Simulation summary

mBJ gives BaAg2TiF8 in P2/m (at 8 GPa) a calculated Eg of 1.70 eV.
r2SCAN meta-GGA gives GaSc3N4 in Cmmm, orthorhombic ((010)-plane biaxial strain: -1%) (remark: without LO-TO splitting) a highest-frequency Γ mode without LO–TO splitting of 693 cm^-1.
PET-OMat-S+D3(BJ) (machine-learned potential) predicts that Zn3CdO4 in Amm2, orthorhombic has a bulk modulus B of 112 GPa.
PET-OMAD-S (machine-learned potential) gives SnHgCuAgTe4 in I-4, tetragonal a lowest zone-center optical phonon frequency (negative if imaginary) of 26.10 cm^-1.
rMS-RPBEl gives Al2Pt3Sr in P6/mmm, hexagonal a V/N of 18.3 Å³ per atom. As measured, it has a volume of 18.02 Å³/atom (293 K, diffraction).
PET-OMAD-S+D3(BJ) (machine-learned potential) gives MgBa4Te5 in R-3m, rhombohedral a second-order elastic constant C44 of 30.69 GPa, a Poisson's ratio νH in the Hill approximation of 0.289, a polycrystalline P-wave velocity of 3.378 km/s, a polycrystalline shear wave velocity of 1.839 km/s and a Debye temperature from elastic constants of 184.1 K.
r2SCAN meta-GGA predicts that ZrLiRbF6 in P312, trigonal (fixed CsLiZrF6 cell) (remark: without LO-TO splitting) has a highest-frequency Γ mode without LO–TO splitting of 566 cm^-1.
revPBE0 predicts that Al4N3P in P-43m, cubic (under 8 GPa) (remark: doubtful) has a calculated smallest direct gap of 1.364 eV.
GW (G0W0@PBE) gives NiTa in P4/nmm a near-Fermi-level density of states (DOS, window half-width ≈ 0.2 eV) of 0.517 states/eV per atom and a mean magnitude of the group velocity on the Fermi surface of 4.478 10⁵ m/s.
vdW-DF2 gives Ta2O5 in Cmmm, orthorhombic (under 4.5 GPa) a V/N of 14.2 Å³ per atom. In the lab, Ta2O5 (Pmmm) at ambient pressure shows a volume of 12.73 Å³/atom (diffraction).
r2SCAN meta-GGA gives AlCuCsF6 in C2, monoclinic (remark: without LO-TO splitting) a highest-frequency Γ mode without LO–TO splitting of 624 cm^-1.
GGA-PBEsol predicts that alpha-Sr2VO4 in I4/mmm (+2.4% biaxial strain in the (100) plane, other dimensions held) (remark: without LO-TO splitting) has a highest-frequency Γ mode without LO–TO splitting of 554 cm^-1. In experiments on unstrained Sr2VO4 (I4/mmm), the highest zone-centre phonon is 605 cm⁻¹ (polycrystal, 280 K, Lorentz fit to infrared reflectivity).
PET-OMAD-S (machine-learned potential) predicts that CdTe has a bulk modulus B of 41 GPa. In the lab, it shows a bulk modulus of 42 GPa (zincblende).
CHGNet 0.3.0+D3(BJ) (machine-learned potential) predicts that Ga3In3Sb2P4 in Cm, monoclinic ((001)-plane biaxial strain: -0.8%) has an energy difference ΔE with respect to the unstrained lattice of 0.375 meV/atom and an average in-plane normal stress (+ tensile, − compressive) of -0.346 GPa.
r²SCAN+rVV10 gives GaTaSeCl4 in C2, monoclinic a formation enthalpy of -1.21 eV/atom.
r2SCAN meta-GGA predicts that InNi2Y in P6_3/mmc, hexagonal has a V/N of 17.6 Å³ per atom.